{"compound": "NbReS4", "space_group": "P-6m2", "method": "LDA", "volume per atom [Å³/atom]": 17}
{"compound": "cesium hexabromoselenate", "space_group": "Fm-3m", "system": "uniaxially strained by -1.2% along [111]", "method": "MACE-MPA-0+D3(BJ) (machine-learned potential)", "volume per atom [Å³/atom]": 35}
{"compound": "In3GaP3Sb", "space_group": "Pm", "method": "PET-OMAD-S (machine-learned potential)", "volume per atom [Å³/atom]": 26}
{"compound": "Ru2Ni", "space_group": "P4/nmm", "system": "-1% biaxial strain in the (100) plane", "method": "PBEsol", "volume per atom [Å³/atom]": 12}
{"compound": "Sr3Hf2NbO9", "space_group": "P4/mmm", "method": "PBEsol", "volume per atom [Å³/atom]": 13}
{"compound": "titanium dioxide", "space_group": "P3121", "system": "uniaxially strained by +1% along [0001]", "method": "PBE", "volume per atom [Å³/atom]": 20, "experimental value": "unstrained TiO2 (P42/mnm): volume = 10.41 Å³/atom (diffraction)"}
{"compound": "ordered V5Sn1.5Si1.5", "space_group": "P-62m", "method": "r²SCAN", "volume per atom [Å³/atom]": 15}
{"compound": "W3MoGeSi7", "space_group": "Cm", "system": "ε_biax = +1.2% in the (001) plane", "method": "r²SCAN", "volume per atom [Å³/atom]": 14}